1. ordered ZnSiP0.5SbAs0.5 (C2), +3% biaxial strain in the (001) plane: HSE06 calculated bandgap energy 0.85 eV
2. Ge1 Ni2 Zr1 (P63/mmc), +0.8% biaxial strain in the (0001) plane: MS-PBEl calculated bandgap energy 0.00 eV
3. Ca2 Hf1 Ir4 Nb3 (C222), at 2 GPa: MGGAC calculated bandgap energy 0.00 eV
4. Al1 Hf1 Ta1 (P63/mmc), on the lattice of TiTaAl: mBEEF calculated bandgap energy 0.00 eV
5. Al2 Cd1 O4 (P21/m): r2SCAN calculated bandgap energy 3.18 eV
6. Cs1 H1 Sn1 (P21/m): HSE06 calculated bandgap energy 1.00 eV
7. Bi2 La2 S1 Sc4 (Cm): HSE06 calculated bandgap energy 0.00 eV
8. Cu3 Ni1 (Pmm2): PBEsol calculated bandgap energy 0.00 eV; vs measured: Cu0.75Ni0.25 (alloy, Fm-3m): band gap = 0 eV (metallic, no gap)
9. tetragonal SnO: LDA calculated bandgap energy 0.00 eV; vs measured: band gap = 0.7 eV
10. Pd2In3 (P63/mmc): optB88-vdW calculated bandgap energy 0.00 eV
11. F6 Hf1 Li2 (P-31m), at 3 GPa: QSGW (remark: doubtful: the step to a band edge, which was taken from another method's bands, may not hold here) calculated bandgap energy 13.92 eV
12. L21 AuAgZn2: HSE12 calculated bandgap energy 0.00 eV
13. Nb4 Se10 W1 (R3m), +1.5% biaxial strain in the (0001) plane: GFN1-xTB (tight binding) calculated bandgap energy 0.00 eV
14. Hg4 Mg2 Pb1 Te7 (R3m), on the lattice of Mg2CdHg4Te7: mBEEF calculated bandgap energy 0.16 eV
15. Ru1 Se4 (C2/m), -1.5% biaxial strain in the (001) plane: HSE06 calculated bandgap energy 0.00 eV
16. A15 V3Al: HISS calculated bandgap energy 0.00 eV; vs measured: band gap = 0 eV (A15, a metal, no gap)
17. Mg1 N2 Zr1 (I41/amd): PBEsol calculated bandgap energy 0.49 eV
18. Mn1 Rb1 Se2 (I-4m2): PBEsol+DMFT calculated bandgap energy 0.00 eV
19. Bi2 K1 Nb1 O6 (R3): DD-PBE0 calculated bandgap energy 4.36 eV
20. TiGeSe (P4/nmm): r2SCAN calculated bandgap energy 0.00 eV
21. Al1 Ca3 N1 Sb2 (Immm): M06-SX calculated bandgap energy 0.00 eV
22. beta-MgMoO4 (C2/m), +3% uniaxial strain along [100]: HSE06 calculated bandgap energy 5.32 eV; vs measured: MgMoO4 (C2/m): optical gap = 4.97 eV (the energy at which the edge's Urbach tails converge, from 100 to 500 K, by optical absorption, on a single crystal)
23. As1 S1 (C2/c), at 3 GPa: r2SCAN+rVV10 calculated bandgap energy 1.54 eV; vs measured: As1 S1 (P21/c) at ambient pressure: band gap = 2.4 eV (single crystal, photoconductivity threshold)
24. Ga3 Pt4 Y2 Zn1 (P-4m2), -3.6% uniaxial strain along [110], other dimensions held: mBEEF calculated bandgap energy 0.00 eV
25. Ca1 La1 Zn1 (I4mm), -1.6% uniaxial strain along [100]: TM calculated bandgap energy 0.00 eV
26. Nb1 S4 Se4 W3 (Imm2), +2% uniaxial strain along [001]: GFN1-xTB (tight binding) calculated bandgap energy 0.00 eV
27. O3 Pb1 Sn1 (R-3), +4.5% uniaxial strain along [1-100], other dimensions held: r2SCAN calculated bandgap energy 3.31 eV; vs measured: unstrained O3 Pb1 Sn1 (Fd-3m): band gap = 2.8 eV (powder, UV-vis diffuse reflectance)
28. Al1 Cr4 (I4/m): HSE06 calculated bandgap energy 0.00 eV
29. La1 Sb2 (P4/nmm): HSEsol calculated bandgap energy 0.00 eV; vs measured: La1 Sb2 (Cmce): band gap = 0 eV (a metal, no gap)
30. Bi1 P1 Te1 Zn1 (R-3m): HSE06+D3(BJ) calculated bandgap energy 0.91 eV
31. Au2 La1 Pb1 Zn1 (P4/nmm): PBEsol calculated bandgap energy 0.00 eV
32. TaIrCoZn (F-43m): MN12-SX calculated bandgap energy 0.00 eV